crystal, space group, case, theory, result, measured
Ag2CuSeO4, No. 2, -, r2SCAN+rVV10, max. atomic moment 0.59 μB; magnetization 0.00 T; energetic preference for ferromagnetism over the lowest-lying alternative ordering -51 meV per magnetic atom, -
TaMnAl, No. 63, -, r2SCAN with spin-orbit coupling in second variation, r2SCAN orbital moment on the atom with the largest magnetic moment -0.005 μB, -
Mg2(CH2O2N)(BO3), C2, (10-1) surface, r2SCAN+rVV10, γ_surf 0.76 J/m^2, -
MgAl2O4, Pmn21, -, r²SCAN, volume 12.1 Å³ per atom, MgAl2O4 (Fd-3m): volume 9.42 Å³/atom (diffraction)
Co2MnSiO6, No. 2, -, r2SCAN+U, formation energy from the elements -2.00 eV atom⁻¹, -
Mg2VO3, No. 12, -, r2SCAN+U, volume 9.6 Å³ per atom, -
Zr3Ti3MnSb2, No. 189, -, r²SCAN, max. atomic moment 2.93 μB; magnetization 0.00 T; magnitude of the spin polarisation of the Fermi-level density of states 0.00 %; energetic preference for ferromagnetism over the lowest-lying alternative ordering -6 meV per magnetic atom, -
YZr3O3N3, I213, -, r²SCAN, bulk modulus K 198 GPa, -
IrV2O7, P21/m, -, r2SCAN+rVV10, ρ 6.04 g/cc; formation energy with respect to competing phases 184 meV/atom; crystal binding energy relative to isolated atoms 5.61 eV atom⁻¹; D(EF) 0.22 per eV per atom, -
V2MoO8, No. 2, -, r2SCAN+rVV10, bulk modulus K 45 GPa, -
YFe2AlC, No. 63, -, r²SCAN, ρ 5.54 g/cc; formation energy with respect to competing phases 97 meV/atom; crystal binding energy relative to isolated atoms 5.18 eV atom⁻¹; D(EF) 0.34 per eV per atom, -
bismuth oxide, No. 114, (110) surface plane, r²SCAN, γ_surf 0.40 J/m^2, -
TaMn7Ni8As8, No. 160, -, r²SCAN, theoretical E_gap 0.00 eV, -
zinc sulfide, No. 205, -, r²SCAN, formation energy from the elements -0.83 eV atom⁻¹, "ZnS (β, F-43m): formation enthalpy -203 kJ/mol"
Mn3Ge, No. 223, -, r²SCAN, theoretical E_gap 0.00 eV, "Mn3Ge (phase not stated): band gap 0 eV (a metal, no gap)"
Sn5C, P-3m1, -, r²SCAN, formation energy from the elements 0.09 eV atom⁻¹, -